First-principles data

When ScIrGa2 (space group Cmcm) is calculated with DFT-HSE06 (remark: without LO-TO splitting), the highest optical phonon frequency at Γ is 229 cm^-1. We ran DFT-PBEsol on Mg2SiO4 (space group P-3m1) (-2.4% uniaxial strain along [1-100]) (remark: without LO-TO splitting) and found that its highest optical phonon frequency at Γ is 959 cm^-1. As measured, unstrained Mg2SiO4 (Fd-3m) has a highest zone-centre phonon of 834 cm⁻¹ (Raman). We ran DFT-PBEsol on In2Al3P3Sb2 (space group R3m) (remark: without LO-TO splitting) and found that its highest optical phonon frequency at Γ is 419 cm^-1. We ran DFT-PBEsol on hcp Ir (space group P63/mmc) (+3.6% biaxial strain in the (11-20) plane) (remark: without LO-TO splitting) and found that its highest optical phonon frequency at Γ is 160 cm^-1. When Na₃H₂At (space group I4/mmm) (ε_biax = -2% in the (001) plane) is calculated with DFT-PBEsol (remark: without LO-TO splitting), the highest optical phonon frequency at Γ is 758 cm^-1. We ran rVV10 on Zr₃S₂Se₄ (space group R3) (uniaxial [0001] strain of +1%) (remark: without LO-TO splitting) and found that its highest optical phonon frequency at Γ is 289 cm^-1. When Na₃LuBr₆ (space group R3) (lattice parameters set to Na₃LuCl₆ values) is calculated with DFT-HSE06 (remark: without LO-TO splitting), the highest optical phonon frequency at Γ is 220 cm^-1. When AlRhPdZn (space group F-43m) is calculated with DFT-PBEsol (remark: without LO-TO splitting), the highest optical phonon frequency at Γ is 285 cm^-1.